{"formula": "rhombohedral Co2Ni3Si10", "sg": "R-3m, #166", "case": "ε_[0001] = +0.5%, uniaxial", "xc": "DFT (LDA)", "atomic volume [Å³/atom]": 13}
{"formula": "15R-ZnS", "xc": "PET-OMat-S+D3(BJ) (machine-learned potential)", "atomic volume [Å³/atom]": 19, "experiment": "volume = 19.85 Å³/atom (15-layer polytype, diffraction)"}
{"formula": "rhombohedral PtGe", "sg": "R-3m, #166", "xc": "DFT-PBEsol", "atomic volume [Å³/atom]": 21, "experiment": "PtGe (Pnma): volume = 16.08 Å³/atom (diffraction)"}
{"formula": "cubic Ge3Sn", "sg": "Fm-3m, #225", "xc": "DFT (LDA)", "atomic volume [Å³/atom]": 20}
{"formula": "rock-salt LiH", "xc": "PET-OMAD-S (machine-learned potential)", "atomic volume [Å³/atom]": 8, "experiment": "volume = 8.16 Å³/atom (diffraction)"}
{"formula": "tetragonal TbRhSi3", "sg": "I4mm, #107", "xc": "CHGNet 0.3.0 (machine-learned potential)", "atomic volume [Å³/atom]": 17}
{"formula": "cubic Mn21B6Pb2", "sg": "Fm-3m, #225", "xc": "DFT-PBE", "atomic volume [Å³/atom]": 11}
{"formula": "monoclinic TaWC", "sg": "C2/m, #12", "xc": "DFT-PBE", "atomic volume [Å³/atom]": 13}
{"formula": "hexagonal YRh5", "sg": "P6/mmm, #191", "xc": "DFT-PBEsol", "atomic volume [Å³/atom]": 16, "experiment": "volume = 16.38 Å³/atom (diffraction)"}
{"formula": "rhombohedral Ga2Al3N5", "sg": "R3m, #160", "xc": "SevenNet-l3i5 (machine-learned potential)", "atomic volume [Å³/atom]": 11}
{"formula": "Al2S3", "sg": "R-3c", "xc": "DFT-PBE", "atomic volume [Å³/atom]": 18}
{"formula": "orthorhombic TiTaO4", "sg": "Cmmm, #65", "xc": "SevenNet-l3i5 (machine-learned potential)", "atomic volume [Å³/atom]": 11}
{"formula": "cubic TaC", "case": "at 2.5 GPa", "xc": "PET-OMAD-S (machine-learned potential)", "atomic volume [Å³/atom]": 11, "experiment": "TaC (Fm-3m) at ambient pressure: volume = 11.04 Å³/atom (diffraction)"}
{"formula": "trigonal InGaAlP3", "sg": "P3m1, #156", "case": "biaxial ε∥ = -1%, (0001) plane", "xc": "DFT-PBEsol", "atomic volume [Å³/atom]": 22}
{"formula": "tetragonal ScGaAl2P4", "sg": "P4/mmm, #123", "xc": "SevenNet-0 (machine-learned potential)", "atomic volume [Å³/atom]": 17}
{"formula": "trigonal AuSb2GaTe5", "sg": "P-3m1, #164", "case": "ordered, space group P-3m1, 33% unlike pairs", "xc": "rVV10", "atomic volume [Å³/atom]": 30}
{"formula": "NbN", "sg": "Fm-3m", "case": "at 3 GPa", "xc": "PET-OMAD-S (machine-learned potential)", "atomic volume [Å³/atom]": 10, "experiment": "NbN (Fm-3m) at ambient pressure: volume = 10.52 Å³/atom (diffraction)"}
{"formula": "rock-salt SnAs", "sg": "Fm-3m", "case": "at 4 GPa", "xc": "DFT-PBEsol", "atomic volume [Å³/atom]": 22}
{"formula": "monoclinic NaLi7O4", "sg": "Cm, #8", "case": "biaxial ε∥ = +1%, (010) plane", "xc": "SevenNet-l3i5+D3(BJ) (machine-learned potential)", "atomic volume [Å³/atom]": 9}
{"formula": "orthorhombic Ni3Mn2O7", "sg": "Cmc2_1, #36", "xc": "PBE+U", "atomic volume [Å³/atom]": 11}
{"formula": "tetragonal AgCuSn", "sg": "I4mm, #107", "case": "at 16 GPa", "xc": "DFT-PBE", "atomic volume [Å³/atom]": 16}
{"formula": "orthorhombic AgCuS", "sg": "Cmcm, #63", "case": "ε_[100] = +2.4%, uniaxial", "xc": "PET-OMAD-S (machine-learned potential)", "atomic volume [Å³/atom]": 18, "experiment": "unstrained AgCuS (Cmcm): volume = 18.00 Å³/atom (diffraction)"}
{"formula": "trigonal WSeTe", "sg": "P3m1, #156", "case": "biaxial ε∥ = -2.4%, (0001) plane", "xc": "PBE+rVV10L", "atomic volume [Å³/atom]": 22}
{"formula": "C15 ZrV2", "case": "biaxial ε∥ = -2.4%, (001) plane", "xc": "AM05", "atomic volume [Å³/atom]": 16, "experiment": "unstrained ZrV2 (Fd-3m): volume = 17.01 Å³/atom (diffraction)"}